DFT results

As measured, BeO (P63mc) has a volume of 6.90 Å³/atom (diffraction). Calculations on BeO [Pm-3n] with r²SCAN+D4 yield a cell volume per atom of 8.3 Å³/atom. Calculations on Ga3PAs2 [P3m1] with MACE-MPA-0+D3(BJ) (machine-learned potential) yield a cell volume per atom of 22.0 Å³/atom. Calculations on HfZr2Rh6Ga3 [Immm] (at 7.5 GPa) with SevenNet-0 (machine-learned potential) yield a cell volume per atom of 15.3 Å³/atom. Calculations on SnCdS2 [P3m1] with PET-MAD-S 1.6 (machine-learned potential) yield a cell volume per atom of 25.8 Å³/atom. With PBEsol+U, we obtain for MgCd2Nd [Fm-3m] a cell volume per atom of 24.9 Å³/atom. With r²SCAN, we obtain for Co6Zn3SiGe2 [Cmmm] a cell volume per atom of 11.2 Å³/atom. Calculations on Pt5Se6Te4 [P3m1] with HSE06+D3(BJ) yield a cell volume per atom of 20.5 Å³/atom. Calculations on Pt2SSe [P-4m2] (-1% uniaxial strain along [110]) with PET-OMAD-S (machine-learned potential) yield a cell volume per atom of 19.7 Å³/atom. With PBEsol, we obtain for InAlP2 [I-42d] (+1.5% biaxial strain in the (001) plane) a cell volume per atom of 23.0 Å³/atom. With PBEsol, we obtain for Mg3ZnO4 [Pmmm] (-2% uniaxial strain along [010]) a cell volume per atom of 9.4 Å³/atom. With PBEsol, we obtain for YScN2 [Pmmn] a cell volume per atom of 12.7 Å³/atom. Calculations on tetragonal TmAgTe2 with PBEsol yield a cell volume per atom of 28.1 Å³/atom.